PET-MAD-S 1.6+D3(BJ) (machine-learned potential) predicts that Hf3S4Se2 [P3m1] has a shear modulus (Hill average) of 19.36 GPa, a Young's modulus (Hill average) of 48.35 GPa and an energy relative to the P-3m1 order with 17% unlike pairs of -0.681 meV/atom.
PBE+D3(BJ) gives ordered MoS1.5Se0.5 [P3m1] an energy of formation of -0.93 eV per atom.
DFT-PBE predicts that Nb5Zr [P2/m] (under uniaxial strain of +1.5% in the [010] direction) has a density of states within about 0.2 eV of the Fermi level of 1.514 states/eV per atom, an energy relative to the unstrained cell of 0.540 meV/atom and a uniaxial stress, positive in tension of 0.804 GPa.
HSEsol gives CrHf4N6Nb [P-3m1] (under uniaxial strain of +1.2% in the [0001] direction) a largest spin moment on one atom of 2.418 μB.
DFT-PBE predicts that B31 NiSi (+2% [001] uniaxial strain, lateral dimensions fixed) has a mean distance to the nearest neighbour of 2.297 Å, a shortest distance from Ni to its first shell of neighbours of 2.297 Å and a longest distance from Ni to its first shell of neighbours of 2.762 Å.
rev-vdW-DF2 predicts that ordered WSe0.25Te1.75 [P3m1] (under uniaxial strain of -2% in the [1-100] direction) (remark: doubtful) has a mean electron mass of 0.45 electron masses.
rigid-ion Morse (force field) predicts that CaO6SrTi2 [P4/mmm] has a volume of 11.7 Å³ per atom.
optB86b-vdW predicts that TiMoGe2Si2 [C2] has a density of states within about 0.2 eV of the Fermi level of 0.459 states/eV per atom.
In experiments on unstrained AlO2Rb (Fd-3m), the volume is 15.47 Å³/atom (diffraction). SevenNet-l3i5+D3(BJ) (machine-learned potential) gives AlO2Rb [Pna2_1] (under biaxial strain of -1% in the (001) plane) (remark: doubtful) a volume of 15.3 Å³ per atom.
PW91 predicts that ordered Ta1.5Nb0.5S5 [P4mm] (at a pressure of 1 GPa) has a density of states within about 0.4 eV of the Fermi level of 0.437 states/eV per atom.
AM05 predicts that Hf2O8SiTi [Cmm2] (under biaxial strain of +1% in the (100) plane) has a calculated band gap of 2.03 eV.
DFT-PBE predicts that HfZrNbN3 [P-3m1] has a lattice constant a of 3.194 Å, a lattice constant c of 15.63 Å, a density of 9.732 g/cm³, a mean distance to the nearest neighbour of 2.242 Å, a shortest distance from Zr to its first shell of neighbours of 2.279 Å and a longest distance from Zr to its first shell of neighbours of 2.305 Å.
Measurements on unstrained O2Si (rutile (stishovite), P42/mnm) find a highest zone-centre phonon of 967 cm⁻¹ (Raman scattering). DFT-PBEsol gives O2Si [Fddd] (under biaxial strain of -0.5% in the (001) plane) (remark: without LO-TO splitting) a top optical phonon of 1251 cm⁻¹.
DFT-PBEsol predicts that TaGe [F-43m] (at 4 GPa) has a lattice constant a of 5.706 Å, a density of 9.067 g/cm³, a mean distance to the nearest neighbour of 2.471 Å and a mean distance from the Ta site to its 4 nearest neighbours of 2.471 Å.
HSE06@PBE gives Al3AsGaP3 [Cm] (under biaxial strain of -1% in the (001) plane) a calculated smallest direct gap of 2.432 eV.
DFT-PBE gives RhY2Zn [P4/mmm] (under biaxial strain of -1.5% in the (001) plane) (remark: without LO-TO splitting) a top optical phonon of 174 cm⁻¹.